CdHgZnS$_{3}$(100) in P2$_{1}$ (18.1 Å thick film) was studied in HSE, where its calculated band gap equals 2.17 eV.
ordered Mg$_{0.5}$Hg$_{0.25}$Zn$_{0.25}$Se(100) in I$\bar{4}$2m (8.9 Å thick film) was studied in N12, where its calculated band gap equals 1.16 eV.
Within HSE, GaPbIO$_{6}$(11$\bar{2}$0) in P312 (7.8 Å thick film) is found to have a calculated band gap of 3.54 eV.
Within HSE, YIrSn(001) in Pnma (15.9 Å thick film) is found to have a calculated band gap of 0.00 eV.
Within r²SCAN, PtAl$_{4}$Ga in P4/mmm is found to have a calculated band gap of 0.00 eV.
Within HSE12, In3AlN3P in P3m1 is found to have a calculated band gap of 0.00 eV.
Fe$_{4}$Pt$_{3}$Ni in P4/mmm was studied in DFT-LDA, where its calculated band gap equals 0.00 eV.
Within HSE, a (11$\bar{2}$0)-oriented film of RuCo$_{2}$PtAl$_{4}$ (approx. thickness: 8 Å, orientation: {110} (parent cubic basis), substitution: Ga for outermost Al) is found to have a calculated band gap of 0.00 eV.
Within HSE, the (001) surface of LuMoO4Cl in P-1 (13.0 Å film) is found to have a calculated band gap of 3.79 eV.
Within r2SCAN+SOC, Ru$_{4}$CuAl$_{5}$(101) in P4/m (11.0 Å thick film) is found to have a calculated band gap of 0.00 eV.
BaV2F6 in P-31m was studied in HSE (remark: not the ground state), where its calculated band gap equals 3.06 eV.
A (001)-oriented film of LaAu (slab thickness of about 9 Å) was studied in v2-sregTM, where its calculated band gap equals 0.00 eV.
RbLuO$_{2}$(11$\bar{2}$0) in P6$_{3}$/mmc (6.8 Å thick film) was studied in HSE, where its calculated band gap equals 2.97 eV.
Within HSE, Sr$_{2}$ZnNAs(100) in P2$_{1}$/m (19.5 Å thick film) is found to have a calculated band gap of 1.10 eV.
Within HSE12s, HgTl$_{2}$SnI$_{4}$(010) in C2/m (4.6 Å thick film) is found to have a calculated band gap of 2.92 eV.
In the lab, USbTe (P4/nmm) shows a band gap of 0 eV (a metal, no gap). USbTe in P4/nmm was studied in GGA-PBEsol, where its calculated band gap equals 0.00 eV.